DFT results

compound & symmetry & functional & remark & net moment [μB per atom] & measured \\
\hline
Ir4Mg2RuY2Zn3 & Pm & DFT-r2SCAN & the magnetic order is undecided & 0.0 & - \\
CrO6OsSr2 & P4/mcc & r²SCAN+U & - & 0.0 & CrO6OsSr2 (R-3): saturation moment per atom 0.022 μB (polycrystal, 4.5 K, vibrating-sample magnetometry up to 35 T) \\
MgO & P4_2/mnm & DFT-r2SCAN & - & 0.0 & - \\
Cu2ZrRuO6 & P1 & DFT-r2SCAN & - & 0.0 & - \\
CY & C2/m & r²SCAN+rVV10 & the magnetic order is undecided & 0.0 & - \\
B4Be4Cr2W & I4/mmm & DFT-r2SCAN & the magnetic order is undecided & 0.0 & - \\
H4K2Mg & I4/mmm & DFT-r2SCAN & - & 0.0 & - \\
Cu4Ru2Si & C2/m & DFT-r2SCAN & - & 0.0 & - \\